Computed values

We ran BEEF-vdW on trigonal Mo3MnIn2C2 in P3m1, trigonal and found that its total magnetic moment per atom is 0.25 Bohr magnetons per atom.
When BaNiS2O8 in R-3 is calculated with GGA-PBEsol, the total magnetic moment per atom is 0.17 Bohr magnetons per atom.
When tetragonal TiCoNi2 in P4/mmm, tetragonal (+2% biaxial strain in the (001) plane) is calculated with GGA-PBEsol, the total magnetic moment per atom is 0.18 Bohr magnetons per atom.
When monoclinic Na3Mn2BiO6 in C2, monoclinic (+2.25% biaxial strain in the (001) plane, other dimensions held) is calculated with HSE06 hybrid DFT, the total magnetic moment per atom is 0.00 Bohr magnetons per atom.
When anti-ThCr2Si2-type Er2BiO2 in I4/mmm, tetragonal (at 2.5 GPa) is calculated with r2SCAN+SOC, the total magnetic moment per atom is 1.13 Bohr magnetons per atom.
When tetragonal TiFe2In in P4/mmm, tetragonal (spins up-up-down-down) is calculated with AM05, the total magnetic moment per atom is 0.00 Bohr magnetons per atom.
We ran GGA-PBEsol on monoclinic Co3PtNi4 in Cm, monoclinic and found that its total magnetic moment per atom is 1.00 Bohr magnetons per atom.
We ran HSE06 hybrid DFT on monoclinic MoAu5 in P2/m, monoclinic and found that its total magnetic moment per atom is 0.00 Bohr magnetons per atom.
When tetragonal Cs2VCl5Br in I4mm, tetragonal is calculated with r2SCAN meta-GGA, the total magnetic moment per atom is 0.11 Bohr magnetons per atom.
When α-MnMoO4-type CrVO4 in C2/m (at 3 GPa) is calculated with GGA-PBEsol, the total magnetic moment per atom is 0.50 Bohr magnetons per atom.
When Mg4MnSe4Te in I-4 is calculated with BEEF-vdW, the total magnetic moment per atom is 0.50 Bohr magnetons per atom.
When MnCoGe in P63/mmc (-2.25% uniaxial strain along [11-20]) is calculated with GGA-PBEsol, the total magnetic moment per atom is 0.93 Bohr magnetons per atom. In the lab, unstrained MnCoGe (P63/mmc) shows a net moment of 0.927 μB/atom.
We ran r2SCAN meta-GGA on cubic TiMnFeGa in P-43m, cubic (remark: doubtful) and found that its total magnetic moment per atom is 1.06 Bohr magnetons per atom.
When hexagonal UCo6Ge6 in P6/mmm, hexagonal (+1.6% uniaxial strain along [11-20]) is calculated with r2SCAN meta-GGA, the total magnetic moment per atom is 0.56 Bohr magnetons per atom.
When tetragonal IrCoGa2 in P4/mmm, tetragonal is calculated with GGA-PBEsol, the total magnetic moment per atom is 0.06 Bohr magnetons per atom.
We ran r2SCAN+rVV10 on monoclinic C12H20CoN2O12 in C2/m, monoclinic (at 0.5 GPa) (remark: doubtful: it relaxed to a cell whose proportions differ from the given one's by over 8%) and found that its total magnetic moment per atom is 0.06 Bohr magnetons per atom.
We ran PBEsol+SOC on tetragonal NpRh2Si2 in I4/mmm, tetragonal and found that its total magnetic moment per atom is 0.65 Bohr magnetons per atom.
We ran BEEF-vdW on monoclinic Ni2Pd8Ga in C2/m, monoclinic and found that its total magnetic moment per atom is 0.25 Bohr magnetons per atom.
When monoclinic Cu2NiO2 in C2/c, monoclinic (spins 90° spiral) is calculated with HSE06 hybrid DFT, the total magnetic moment per atom is 0.00 Bohr magnetons per atom.
When Cu2VGaO4 in P-6m2 (on the lattice of Cu2AlGaO4) is calculated with HSE06 hybrid DFT, the total magnetic moment per atom is 0.25 Bohr magnetons per atom.
When orthorhombic Mn3Ga4 in Immm, orthorhombic is calculated with GGA-PBEsol, the total magnetic moment per atom is 1.05 Bohr magnetons per atom.
When SrV2O5 in Pmmn is calculated with GGA-PBEsol, the total magnetic moment per atom is 0.00 Bohr magnetons per atom.
When UFe4Al8 in I4/mmm is calculated with r2SCAN meta-GGA (remark: doubtful: the cell isn't fully relaxed), the total magnetic moment per atom is 0.34 Bohr magnetons per atom.
When PdNiF6 in R-3 (spins up-up-down-down) is calculated with r2SCAN meta-GGA, the total magnetic moment per atom is 0.00 Bohr magnetons per atom. In experiments on PdNiF6 (LiSbF6 type, R-3), the saturation moment per atom is 0.177 μB (4.2 K, magnetization vs 1/H).